When CaAuSb (P63/mmc) is measured, the volume is 23.85 Å³/atom (diffraction).
Q: What does LDA give for CaAuSb (P63mc)?
A: The volume is 23 Å³/atom.

Q: What does r2SCAN+SOC give for MoV3W (No. 63)?
A: The volume is 14 Å³/atom.

Q: What does PBEsol give for Al2InO6Sc (No. 164)?
A: The volume is 11 Å³/atom.

Q: What does rVV10 give for HfS6TiZr (No. 8) (-1.2% uniaxial strain along [010])?
A: The volume is 22 Å³/atom.

Q: What does SG4 give for Y6Zn3AlGa2 (Immm)?
A: The volume is 22 Å³/atom.

Q: What does LDA give for Ag2CuGeTe4 (No. 121)?
A: The volume is 28 Å³/atom.

Q: What does PET-OMat-S (machine-learned potential) give for MoTa7 (No. 123)?
A: The volume is 18 Å³/atom.

Task: estimate the PBEsol result for Cu2RuW (No. 40).
Answer: volume 13 Å³/atom

Q: What does HISS give for CaPdSn (No. 129)?
A: The volume is 25 Å³/atom.

Q: What does r2SCAN give for Al3Ni2 (Immm) (+1% biaxial strain in the (100) plane)?
A: The volume is 13 Å³/atom.

Q: What does PBEsol give for BiGa2Sb5Sn2Zn2 (No. 5)?
A: The volume is 31 Å³/atom.

Q: What does r2SCAN+D3(BJ)-ATM give for Ba3Lu2O7 (No. 139) (+1% biaxial strain in the (110) plane)?
A: The volume is 17 Å³/atom.

Task: estimate the HSE06 result for Ba2CuO3 (Immm) (-1% uniaxial strain along [001]).
Answer: volume 17 Å³/atom

Q: What does HSE06 give for Cd6HgSe3Te4 (No. 160)?
A: The volume is 33 Å³/atom.

Task: estimate the r2SCAN result for AlAs4B3 (No. 8).
Answer: volume 16 Å³/atom

Task: estimate the PBEsol result for Ag4CuSi (P4/mmm).
Answer: volume 17 Å³/atom